Experiment gives MgBe2N2 (P-3m1) a = 2.955, c = 5.088 Å (diffraction). HSE06 predicts that trigonal MgBe2N2 (space group P-3m1) has an a of 2.931 Å, a c of 5.050 Å, a crystallographic density Dx of 3.108 g cm⁻³ and an average nearest-neighbor distance of 1.846 Å.
r2SCAN predicts that tetragonal Ni2CuAl (space group I4/mmm) (+0.5% (001) biaxial strain) has an a of 3.752 Å, a c of 6.407 Å, a crystallographic density Dx of 7.654 g cm⁻³, an average nearest-neighbor distance of 2.467 Å, a minimum distance from Al to its nearest neighbors of 2.467 Å and a maximum first-shell bond length around aluminum of 2.653 Å.